Computed values

Calculations on Zn6SeS5 (P-62m) with PET-OMat-S+D3(BJ) (machine-learned potential) yield a V/N of 16.5 Å3/atom. With DFT-LDA, we obtain for InLu2La (P4/mmm) a V/N of 26.3 Å3/atom. With GGA-PBEsol, we obtain for Au2AgTeSe3I (Cm) a V/N of 26.9 Å3/atom. Calculations on ordered Ta3Se0.5S0.5 (Pm-3) with GGA-PBEsol yield a V/N of 16.5 Å3/atom. With optPBE-vdW, we obtain for Pd2Mg5Sr (Immm) a V/N of 23.2 Å3/atom. With SOGGA11-X, we obtain for SnCu2MgSSe3 (Cm) a V/N of 23.8 Å3/atom. Calculations on Mo2C (P-3m1) with r²SCAN yield a V/N of 12.5 Å3/atom. Calculations on ZrMgN2 (R-3m) with PET-OMat-S (machine-learned potential) yield a V/N of 11.6 Å3/atom. Calculations on Sc2RhPd (Fm-3m) with HSE yield a V/N of 17.2 Å3/atom. With r²SCAN, we obtain for Zn3Mg2S3Te2 (R3m) a V/N of 24.4 Å3/atom. Calculations on CaGe (Cmcm) (-1.5% equibiaxial strain in (001)) with GGA-PBEsol yield a V/N of 23.5 Å3/atom. Calculations on La2Ru2GeSi (P4mm) with r²SCAN yield a V/N of 21.9 Å3/atom. With GGA-PBEsol, we obtain for NbTi2ZrN4 (P4/mmm) a V/N of 10.3 Å3/atom. Calculations on V2MnRu3 (P4/mmm) with PET-OMat-S (machine-learned potential) (remark: not the ground state) yield a V/N of 13.7 Å3/atom. Calculations on CuPt-ordered GaAs0.5Sb0.5 (R3m) (+3% equibiaxial strain in (0001)) with r²SCAN yield a V/N of 27.0 Å3/atom. With DFT-LDA, we obtain for Ge2SiC (P-4m2) (under 12 GPa pressure) a V/N of 14.7 Å3/atom. Calculations on Cd3MgSeTe3 (R3m) with vdW-DF-C09 yield a V/N of 32.7 Å3/atom. With r²SCAN, we obtain for Ti2O (Cmcm) a V/N of 12.0 Å3/atom. Calculations on AlGaSrS4 (P4/nbm) with PET-OMat-S (machine-learned potential) yield a V/N of 24.3 Å3/atom. Calculations on TlAsSe2 (R3m) with r²SCAN+SOC yield a V/N of 26.1 Å3/atom. Experimentally, TlAsSe2 (P21/c) has a volume of 27.29 Å³/atom (293 K, diffraction). With HSE, we obtain for PdRhV6 (Pm-3) a V/N of 13.3 Å3/atom. With r²SCAN+SOC, we obtain for Sn2NiBa (R-3m) a V/N of 27.1 Å3/atom. With PET-OMAD-S (machine-learned potential), we obtain for NbTaRb2O6 (R3m) a V/N of 13.2 Å3/atom. Calculations on NbReS3Se (P3m1) with rVV10 yield a V/N of 19.6 Å3/atom.